Computed values

In experiments on unstrained WS2 (R3m), the volume is 17.74 Å³/atom (diffraction). We ran optB88-vdW on 3R-WS2 (uniaxial strain ε = -0.8% along [11-20]) and found that its volume is 18.3 Å³/atom.
We ran GGA-PBE on a free-standing 2D crystal of CrCl3 and found that its ionization energy is 6.71 eV.
When Li2TaNbO6 (C2/m) is calculated with MACE-MPA-0 (machine-learned potential), the highest zone-centre vibration of the computed cell is 743.9 cm⁻¹ and the energy relative to the C2 order is 0.338 meV/atom.
We ran PET-OMat-S+D3(BJ) (machine-learned potential) on ordered In0.5Ga0.5S (P-6m2) and found that its bulk modulus is 32 GPa.
When InTe (P-6m2) is calculated with DFT-LDA, the lowest optical phonon at the zone centre (negative if imaginary) is 17.75 cm⁻¹.
When ordered Ge0.75Si0.25 (R-3m) is calculated with GGA-PBE (remark: without LO-TO splitting), the top optical phonon is 450 cm-1.
We ran GGA-PBE on CuPt-ordered InP0.5As0.5 (under biaxial strain of -2% in the (0001) plane) and found that its calculated band gap is 0.15 eV.
When CoNiC4 (R-3m) is calculated with DFT-LDA, the density of states within about 0.2 eV of the Fermi level is 0.542 states/eV per atom.
When PbHfO2S (P4/mmm) (under 12 GPa) is calculated with optB86b-vdW, the mean electron mass is 0.16 m_e.
We ran GGA-PBE on La2TiFeO6 (P4/mmm) and found that its density of states within about 0.2 eV of the Fermi level is 0.331 states/eV per atom, its spin polarisation near the Fermi level is -38.73 % and its largest spin moment on one atom is 2.778 μB.
When ordered Sn0.25Ge0.75S (Pm) is calculated with r2SCAN meta-GGA, the mean electron mass is 0.25 m_e.
We ran TPSS on CrFeB4 (P-6m2) (uniaxial strain ε = +2% along [1-100]) and found that its calculated band gap is 0.00 eV.
When hcp Cu (under biaxial strain of +1.6% in the (0001) plane) is calculated with PBE+D3(BJ) (remark: doubtful), the mean in-plane stress, positive in tension is 5.219 GPa.
When PtP2SnSe6 (C2) is calculated with DFT-LDA, the calculated band gap is 0.53 eV.
We ran GGA-PBE on fluorite ZrO2 (under 1.5 GPa) and found that its lowest optical phonon at the zone centre (negative if imaginary) is 227.0 cm⁻¹.
When WMoSe2Te2 (P-6m2) (uniaxial strain ε = -2% along [11-20]) is calculated with HSE06@PBE, the calculated band gap is 0.89 eV.
When FeMn2Pt (Pmmm) is calculated with GGA-PBE (remark: not the ground state; doubtful), the density of states within about 0.2 eV of the Fermi level is 0.997 states/eV per atom, the mean Fermi velocity is 3.074 10⁵ m/s, the spin polarisation near the Fermi level is 41.52 % and the largest spin moment on one atom is 1.389 μB.
We ran MACE-MPA-0 (machine-learned potential) on Hf2IrNi (P4/mmm) and found that its energy of formation is -0.68 eV/atom.
We ran LAK on TiRuO3 (R3c) and found that its mean electron mass is 1.45 m_e.
We ran LAK on CoTe (P63/mmc) and found that its volume is 18.4 Å³/atom.
We ran revPBE on ordered Ge0.25Si0.75O2 (P2/m) and found that its hole mass (harmonic mean over directions) is 1.350 m_e.
We ran PBE+U on Rb3CdNi2F9 (P4/mmm) and found that its volume is 15.6 Å³/atom.
We ran DFT-LDA on chalcopyrite MgSiN2 (under biaxial strain of -2.4% in the (001) plane) and found that its volume is 10.2 Å³/atom.
When InGaAl2N4 (Pm) is calculated with GW (G₀W₀@PBEsol), the calculated band gap is 2.79 eV.